NiLaO₃ (Imma), -1.5% equibiaxial strain in (001) by PBEsol => V/N 10.8 Å^3/atom [experiment: unstrained NiLaO3 (R-3c): volume 11.30 Å³/atom (diffraction)]
Mg₄STe₃ (R3m) by MACE-MPA-0 (machine-learned potential) => lowest optical-branch frequency at the BZ center (negative for an imaginary mode) 29.84 cm-1
Hg₅Se₄Te (Immm) by AM05 (remark: doubtful) => density of states within about 0.2 eV of the Fermi energy 0.512 states/eV per atom
IAtCl₂ (P1̄), P = 0.5 GPa by optB88-vdW => calculated energy gap 0.73 eV
γ′-Ni3Al (Pm-3m) by HSE06 => C44 134.4 GPa, largest on-site spin moment 0.525 μB, Poisson's ratio from the Hill-averaged bulk and shear moduli 0.295, isotropic aggregate V_P 6.251 km s⁻¹, aggregate shear-wave velocity V_S 3.370 km s⁻¹, θ_D from elastic constants 501.8 K [experiment: C44 125 GPa (L1_2, single crystal, 298 K), ordered moment 0.075 μB (cubic Cu3Au type (L1_2), for Ni, magnetisation), Poisson's ratio 0.305 (cubic L12, ceramic, 300 K), Debye temperature 462 K (from elastic constants, from measured elastic constants)]
Zr₅RuN₅ (C2/m), -1.5% uniaxial strain parallel to [100] by r2SCAN => longest Ru bond length in the first coordination shell 2.325 Å, mean ε_trans 0.619 %
Zn₃Ti₅ (Cmmm), in the Ti₅Al₃ lattice by TM => density of states within about 0.2 eV of the Fermi energy 1.207 states/eV per atom
Al₃InP₃Sb (Pmm2) by LDA => calculated smallest valence-to-conduction band gap at the same k-point 0.854 eV
Al₂NiSr (Cmcm) by SCAN+rVV10 => density of states within about 0.2 eV of the Fermi energy 0.479 states/eV per atom
FeRh2Ag (P4/mmm) by PBEsol (remark: not the ground state) => orbital moment of the most magnetic element 0.046 μB
Hg₃CdS₄ (P4̄3m) by PBEsol => K_0 61 GPa
CdZnGeSe4 (I-4), -3% biaxial strain in the (001) plane by r2SCAN => V/N 25.0 Å^3/atom